DFT results

double perovskite Ca<sub>2</sub>GaNbO<sub>6</sub> by r²SCAN+SOC → r2SCAN-calculated gap including spin-orbit effects 4.25 eV
HfO2 (P21212) by r²SCAN+SOC → r2SCAN-calculated gap including spin-orbit effects 4.72 eV; vs measured: HfO2 (phase not stated): band gap 5.6 eV (approximate, gate dielectric)
NaNb<sub>6</sub>O<sub>15</sub>F (Amm2, orthorhombic) by r²SCAN+SOC → r2SCAN-calculated gap including spin-orbit effects 2.08 eV
CaUMo<sub>4</sub>O<sub>16</sub> (P2/c, monoclinic) by r²SCAN+SOC → r2SCAN-calculated gap including spin-orbit effects 2.16 eV
C<sub>14</sub>H<sub>18</sub>N<sub>4</sub>O<sub>4</sub>S<sub>2</sub> (P-1, triclinic) by r²SCAN+SOC → r2SCAN-calculated gap including spin-orbit effects 2.43 eV
LiCs<sub>2</sub>AsS<sub>4</sub> (#70) by r²SCAN+SOC → r2SCAN-calculated gap including spin-orbit effects 2.47 eV
Hg<sub>2</sub>P<sub>3</sub>Cl (C2/c, monoclinic) by r²SCAN+SOC → r2SCAN-calculated gap including spin-orbit effects 1.37 eV
Ba(BF<sub>4</sub>)<sub>2</sub> (C2/m, monoclinic) by r²SCAN+SOC → r2SCAN-calculated gap including spin-orbit effects 9.16 eV
ZrK<sub>2</sub>RbF<sub>7</sub> (#8) by r²SCAN+SOC → r2SCAN-calculated gap including spin-orbit effects 7.10 eV
CsMg<sub>3</sub>ZnP<sub>3</sub> (Pmm2, orthorhombic) by r²SCAN+SOC → r2SCAN-calculated gap including spin-orbit effects 1.66 eV
LaGaTe2 (R-3m) by r²SCAN+SOC → r2SCAN-calculated gap including spin-orbit effects 0.58 eV
Ca<sub>2</sub>SiSe<sub>4</sub> (Ama2, orthorhombic) by r²SCAN+SOC → r2SCAN-calculated gap including spin-orbit effects 2.71 eV
C<sub>30</sub>H<sub>39</sub>N<sub>3</sub>O<sub>7</sub> (P1, triclinic) by r²SCAN+SOC → r2SCAN-calculated gap including spin-orbit effects 4.28 eV
La<sub>3</sub>AcO<sub>4</sub>Cl<sub>4</sub> (Pmm2, orthorhombic) by r²SCAN+SOC → r2SCAN-calculated gap including spin-orbit effects 4.57 eV
Na<sub>2</sub>Cd(SO<sub>4</sub>)<sub>2</sub> (C2/c, monoclinic) by r²SCAN+SOC → r2SCAN-calculated gap including spin-orbit effects 4.79 eV
Ba<sub>2</sub>ZnTeO<sub>6</sub> (Fm-3m, cubic) by r²SCAN+SOC → r2SCAN-calculated gap including spin-orbit effects 1.56 eV; vs measured: Ba2ZnTeO6 (12-layer polytype, R-3m): band gap 3.52 eV (powder, UV-visible absorption)
Ca<sub>10</sub>AlTi<sub>8</sub>NbSi<sub>10</sub>O<sub>50</sub> (P-1, triclinic) by r²SCAN+SOC → r2SCAN-calculated gap including spin-orbit effects 3.38 eV
Na<sub>3</sub>LaTi<sub>2</sub>Nb<sub>2</sub>O<sub>12</sub> (C2, monoclinic) by r²SCAN+SOC → r2SCAN-calculated gap including spin-orbit effects 2.60 eV
Cs<sub>2</sub>KTlCl<sub>6</sub> (Fm-3m, cubic) by r²SCAN+SOC → r2SCAN-calculated gap including spin-orbit effects 2.95 eV
C12H14I6N2 (P-1) by r²SCAN+SOC → r2SCAN-calculated gap including spin-orbit effects 1.08 eV
GaAl<sub>4</sub>P<sub>5</sub> (Imm2, orthorhombic) by r²SCAN+SOC → r2SCAN-calculated gap including spin-orbit effects 1.89 eV
Mg<sub>8</sub>ZnN<sub>6</sub> (P6<sub>3</sub>/mcm, hexagonal) by r²SCAN+SOC → r2SCAN-calculated gap including spin-orbit effects 1.52 eV
KCu(SO<sub>4</sub>)<sub>2</sub> (C2/m, monoclinic) by r²SCAN+SOC → r2SCAN-calculated gap including spin-orbit effects 0.70 eV
ZrTeS<sub>4</sub> (P2/m, monoclinic) by r²SCAN+SOC → r2SCAN-calculated gap including spin-orbit effects 1.11 eV
Fr3PaS4 (Cmmm) by r²SCAN+SOC → r2SCAN-calculated gap including spin-orbit effects 1.43 eV
C<sub>6</sub>H<sub>5</sub>FN<sub>2</sub>O (P2<sub>1</sub>/c, monoclinic) by r²SCAN+SOC → r2SCAN-calculated gap including spin-orbit effects 2.90 eV
NaNb<sub>3</sub>O<sub>8</sub> (Ibam, orthorhombic) by r²SCAN+SOC → r2SCAN-calculated gap including spin-orbit effects 2.77 eV
Cr<sub>2</sub>TiO<sub>8</sub> (C2/c, monoclinic) by r²SCAN+SOC → r2SCAN-calculated gap including spin-orbit effects 2.59 eV
CuHgSBr (Pmma, orthorhombic) by r²SCAN+SOC → r2SCAN-calculated gap including spin-orbit effects 0.96 eV
C34H20 (C2) by r²SCAN+SOC → r2SCAN-calculated gap including spin-orbit effects 2.30 eV
Cs<sub>2</sub>LiSbBr<sub>6</sub> (Fm-3m, cubic) by r²SCAN+SOC → r2SCAN-calculated gap including spin-orbit effects 2.54 eV
Ba3Pb2(BO3)3Cl (C2221) by r²SCAN+SOC → r2SCAN-calculated gap including spin-orbit effects 3.31 eV